Calculated properties

Task: estimate the r2SCAN+rVV10 result for NbOI2 in C2 (-1% uniaxial strain along [001]) (remark: without LO-TO splitting).
Answer: highest phonon wavenumber at q = 0 (without LO–TO splitting) 463 cm^-1
In the lab, unstrained NbOI2 (C2) shows a highest zone-centre phonon of 612 cm⁻¹ (Raman).

Q: What does MACE-MPA-0 (machine-learned potential) give for MnCrGe2 in Fm-3m (remark: without LO-TO splitting)?
A: The highest phonon wavenumber at q = 0 (without LO–TO splitting) is 139 cm^-1.

Q: What does MACE-MPA-0 (machine-learned potential) give for LaBi2 in Cmce (remark: without LO-TO splitting)?
A: The highest phonon wavenumber at q = 0 (without LO–TO splitting) is 108 cm^-1.

Task: estimate the MACE-MPA-0 (machine-learned potential) result for WMoN2 in R3 (remark: without LO-TO splitting).
Answer: highest phonon wavenumber at q = 0 (without LO–TO splitting) 619 cm^-1

Task: estimate the GGA-PBEsol result for CsLiGe2 in Imm2 (remark: without LO-TO splitting).
Answer: highest phonon wavenumber at q = 0 (without LO–TO splitting) 413 cm^-1

Q: What does PET-OMat-S (machine-learned potential) give for WTi2SiO8 in Pm (remark: without LO-TO splitting)?
A: The highest phonon wavenumber at q = 0 (without LO–TO splitting) is 823 cm^-1.

Q: What does MACE-MPA-0 (machine-learned potential) give for Pb2ZrNbO6 in Fm-3m (remark: without LO-TO splitting)?
A: The highest phonon wavenumber at q = 0 (without LO–TO splitting) is 672 cm^-1.

Task: estimate the revPBE+D3(BJ) result for wurtzite beryllia in P63mc (remark: doubtful; without LO-TO splitting).
Answer: highest phonon wavenumber at q = 0 (without LO–TO splitting) 1083 cm^-1
As measured, it has a highest zone-centre phonon of 1097 cm⁻¹ (bromellite, Raman).